Calculated properties

CaMn0.25Ti0.75O3 (Pnma), random substitutional alloy; r²SCAN+U; cell volume per atom 11.0 Å³/atom
GdTi0.25Fe0.75O3 (Pnma), random substitutional alloy; r²SCAN+U; cell volume per atom 11.7 Å³/atom
Sr2NiGe (strontium nickel germanide) (R3m); r²SCAN+rVV10; cell volume per atom 31.1 Å³/atom
Hf0.5Cr0.5N (Fm-3m), random alloy; r²SCAN; cell volume per atom 10.5 Å³/atom
Ba0.108Ca0.892O (No. 225), random solid solution; r²SCAN; cell volume per atom 14.6 Å³/atom
NbTaFeP (Nb fraction 0.5) (Pnma), random substitutional alloy; r²SCAN; cell volume per atom 12.5 Å³/atom
Y0.25Sc0.75Ni4As2 (P4_2/mnm), random substitutional alloy; r²SCAN; cell volume per atom 13.3 Å³/atom
orthorhombic CuGeO3 (Pmma); r²SCAN+rVV10; cell volume per atom 11.7 Å³/atom; vs lab value: volume 11.95 Å³/atom (diffraction)
Hf2Nb2C3 (hafnium niobium carbide) (C2/m); r²SCAN; cell volume per atom 13.4 Å³/atom
Rh3P2 (rhodium phosphide) (P-4m2); r²SCAN; cell volume per atom 13.9 Å³/atom
CaMn0.5Ti0.5O3 (Pnma), random substitutional alloy; r²SCAN+U; cell volume per atom 10.7 Å³/atom
Mo0.967Si0.033Te2 (P6_3/mmc), random substitutional alloy; r²SCAN+rVV10; cell volume per atom 25.8 Å³/atom